Stillinger-Weber (force field) run on Zn4S2SeTe in P3m1 finished: C44 = 28.62 GPa, Voigt-Reuss-Hill Poisson ratio ν_VRH = 0.336, longitudinal wave velocity of the polycrystalline aggregate = 5.508 km s⁻¹, aggregate shear-wave velocity VS = 2.736 km s⁻¹, Debye temperature from elastic constants = 321.8 K
DFT (LDA) run on CaCdO2 in P4/mmm (remark: without LO-TO splitting) finished: top zone-centre optical mode = 419 1/cm
MACE-MPA-0+D3(BJ) (machine-learned potential) run on ScLa2SbTe6 in Cm finished: Voigt–Reuss–Hill shear modulus = 14.16 GPa, polycrystalline Young's modulus (Hill) = 36.24 GPa, Voigt-Reuss-Hill Poisson ratio ν_VRH = 0.280
DD-r²SCANH run on InAgCl4 in I-4, pressurized to 3 GPa finished: calculated lowest direct bandgap = 5.131 eV
r²SCAN+D3(BJ) run on NaLiMgTe2 in P3m1 finished: harmonic average of the effective mass of holes over crystal directions = 0.690 m_0
DFT-PBEsol run on Zn4Ca3BaGe4 in C2/m, -1.6% [001] uniaxial strain finished: D(E) averaged from about 0.4 eV below to about 0.4 eV above EF = 0.259 states/eV per atom, E_strained − E_unstrained = 2.258 meV atom⁻¹, longitudinal stress in uniaxial tension (+) or compression (−) = -2.044 GPa
SevenNet-l3i5 (machine-learned potential) run on PbO2 (lead dioxide) in Pnma finished: relative energy vs. the Pnnm polymorph = 57.96 meV atom⁻¹
DFT (LDA) run on HgK2Br3Cl in Cm (remark: doubtful: it relaxed to a cell whose proportions differ from the given one's by over 8%) finished: ΔHf = -1.53 eV per atom
vdW-DF-cx run on HfNb2Te6 in P-31m finished: D(E) averaged from about 0.2 eV below to about 0.2 eV above EF = 0.619 states/eV per atom
r²SCAN+D3(BJ)-ATM run on MgBi2O4 in C2/m finished: static dielectric constant κ = 27.7
DFT-PBEsol run on Ag2GeMoN4 in I-4 finished: Voigt–Reuss–Hill shear modulus = 33.60 GPa, polycrystalline Young's modulus (Hill) = 93.28 GPa, C11 = 173.3 GPa, C12 = 117.3 GPa, C13 = 121.5 GPa
PET-MAD-S 1.6 (machine-learned potential) run on AuCs3C4N4 in R3c finished: ΔHf = -0.28 eV per atom
DFT-PBEsol run on PdPt7Ge2 in Cm finished: volume = 15.8 Å3/atom
DFT-PBEsol run on SnCa4As in P4/mmm finished: D(E) averaged from about 0.2 eV below to about 0.2 eV above EF = 0.464 states/eV per atom, Voigt–Reuss–Hill shear modulus = 21.78 GPa, polycrystalline Young's modulus (Hill) = 54.77 GPa, C11 = 65.90 GPa, C12 = 30.63 GPa, C13 = 16.49 GPa
evGW0@PBEsol run on Zn4MgS3Se2 in R3m finished: calculated band gap = 2.92 eV
PET-OMat-S (machine-learned potential) run on Nb4Zr in C2/m finished: ΔHf = 0.05 eV per atom
DFT-HSE06 run on Sc3Rh2Zn in P4/mmm finished: volume = 17.3 Å3/atom
DFT-PBEsol run on CoTe (cobalt(II) telluride) in P6_3/mmc finished: D(E) averaged from about 0.2 eV below to about 0.2 eV above EF = 0.796 states/eV per atom, Fermi-surface average of vF = 3.729 10⁵ m/s
DFT-r2SCAN run on Bi2Al2Ga3Sb3 in C2 finished: maximum phonon frequency at Γ (simulation cell) = 304.1 1/cm, formation energy referenced to the C2 phases of Ga3Al2Sb5 and Ga3Al2Bi5 = 6.187 meV atom⁻¹
DFT-r2SCAN run on TiMnRhGe in F-43m, -0.8% biaxial strain in the (001) plane finished: volume = 13.0 Å3/atom
DFT-PBEsol run on Pb3Zn2Te5 in C2/m finished: ΔHf = -0.24 eV per atom
DFT-PBEsol run on ZrYSb in P4/nmm (remark: without LO-TO splitting) finished: top zone-centre optical mode = 236 1/cm
DFT (LDA) run on Sn2S3 (tin sesquisulfide) in P-3m1 finished: volume = 22.3 Å3/atom; vs experiment: Sn2S3 (Pnma): volume = 23.34 Å³/atom (diffraction)
GFN1-xTB (tight binding) run on Ni2PtSi4 in R-3m finished: bulk modulus B = 85 GPa
PET-MAD-S 1.6 (machine-learned potential) run on Ta4W2Ti3 in P-3m1 finished: volume = 17.2 Å3/atom
DFT-HSE06 run on Al2RhFe in P4/mmm finished: calculated band gap = 0.00 eV
PBEsol+DMFT run on VRbBr6 in C2/m, at the lattice parameters of RbVCl6 finished: largest paramagnetic-state d-shell local moment at long times = 0.235 μB, largest unscreened (instantaneous) d-shell local moment = 1.696 μB, quasiparticle mass enhancement factor m*/mb = 1.200
DFT-PBEsol run on NbWTa4 in P4/mmm finished: bulk modulus B = 218 GPa
PET-OMat-S (machine-learned potential) run on AlAuS2 in I4/mcm finished: lowest q = 0 optical phonon frequency ν_opt (minus sign if imaginary) = -177.3 1/cm
DFT-HSE06 run on HInS2 in R3m finished: volume = 21.3 Å3/atom
DFT-HSE06 run on YZn2Ga2 in Fmmm finished: D(E) averaged from about 0.4 eV below to about 0.4 eV above EF = 0.206 states/eV per atom
DFT-PBEsol run on In4Co in Pm-3m finished: ΔHf = 0.06 eV per atom